Task: estimate the DFT-PBEsol result for Sr4Pd2Au [R-3m].
Answer: mean atomic volume 29.2 Å³/atom

Task: estimate the sX-LDA result for K2TeBr6 [P21/c].
Answer: theoretical maximum bandgap in the neighbourhood of the Fermi energy 2.778 eV and theoretical energy of the lowest unoccupied state relative to the highest occupied state 2.778 eV
As measured, K2TeBr6 (P21/c) has an optical gap of 2.17 eV (optical).

Q: What does vdW-DF2 give for the (10-10) surface of MgYNi2Ga2 [P-3m1] (thickness t = 7.2 Å)?
A: The E_vac − EF is 4.21 eV.

Task: estimate the rVV10 result for a freestanding sheet of ordered In0.25Ga0.75Se [Cm] (2 layers thick).
Answer: cleavage energy Ecl 0.32 J/m²